Computed values

Task: estimate the DFT-LDA result for WMo2ReSe8 (P-6m2) (remark: doubtful: the average over energy may be far from the value at the Fermi level itself, and can even change the other way).
Answer: mean density of states in a window of roughly ±0.4 eV centred on E_F 0.251 states/eV per atom

Task: estimate the r2SCAN meta-GGA result for a sheet of MoS2 (+1.5% uniaxial strain along a shortest lattice vector).
Answer: electron effective mass 0.41 m₀

Task: estimate the DFT-LDA result for a sheet of NbWS4 (-2% uniaxial strain in its plane, at right angles to a shortest lattice vector).
Answer: electron work function 6.17 eV

Task: estimate the PET-OMAD-S (machine-learned potential) result for GaB2N3 (Imm2) (remark: without LO-TO splitting).
Answer: highest Γ-point phonon frequency 946 cm⁻¹

Task: estimate the DFT (PBEsol) result for ordered Cd0.4Hg0.6S0.6Se0.4 (R3m, #160).
Answer: atomic volume 26.6 Å3/atom

Task: estimate the DFT (PBEsol) result for hexagonal Li3Sb (under an applied pressure of 1.5 GPa).
Answer: atomic volume 18.4 Å3/atom
In the lab, Li3Sb (P63/mmc) at ambient pressure shows a volume of 19.88 Å³/atom (diffraction).

Task: estimate the GFN1-xTB (tight binding) result for Ag (Fm-3m).
Answer: bulk modulus 113 GPa
Measurements on it find a bulk modulus of 100 GPa (fcc).

Q: What does SevenNet-l3i5 (machine-learned potential) give for ordered Ga0.5Al0.5N (P3m1, #156) (under an applied pressure of 0.5 GPa)?
A: The atomic volume is 11.1 Å3/atom.

Q: What does DFT (PBEsol) give for Al2SnO5 (Cmcm, #63)?
A: The cell length a is 3.650 Å, the length of lattice vector b is 9.620 Å, the length of lattice vector c is 10.06 Å, the theoretical density is 4.751 g/cm3 and the ⟨d_NN⟩ is 1.886 Å.

Task: estimate the CHGNet 0.3.0 (machine-learned potential) result for Ga3AlO6 (Cm) (+3.6% uniaxial strain along [100]).
Answer: ΔE vs. the undeformed cell 4.896 meV/atom and tension-positive uniaxial stress 4.141 GPa

Task: estimate the LAK result for Zr3CN2 (C2/m, #12) (remark: doubtful: it includes the strain energy of another functional's geometry).
Answer: formation energy -1.59 eV atom⁻¹

Q: What does SevenNet-l3i5 (machine-learned potential) give for MgSnO3 (C2/m, #12)?
A: The formation energy is -2.01 eV atom⁻¹.

Q: What does r2SCAN meta-GGA give for HfTiZr2O8 (I-42m) (+1.5% uniaxial strain along [001], other dimensions held)?
A: The electron effective mass is 2.98 m₀.

Q: What does DFT (PBE) give for Ba2BiTaSe6 (Fm-3m)?
A: The theoretical density is 6.097 g/cm3, the ⟨d_NN⟩ is 2.830 Å, the cell length a is 10.74 Å and the mean distance between the Se site and its first-shell neighbors is 2.555 Å.

Q: What does DFT (PBE) give for NbWTi2O8 (Imm2, #44) (under uniaxial strain of +1% in the [010] direction)?
A: The atomic volume is 11.4 Å3/atom.

Task: estimate the rev-vdW-DF2 result for MoSn2S6 (C2/m) (-3.6% biaxial strain in the (001) plane, other dimensions held).
Answer: mean density of states in a window of roughly ±0.2 eV centred on E_F 0.415 states/eV per atom, spin polarization P close to the Fermi level 29.03 %, maximum local spin moment 0.460 μ_B, ΔE vs. the undeformed cell 21.98 meV/atom and ⟨σ_∥⟩ (tension positive) -4.933 GPa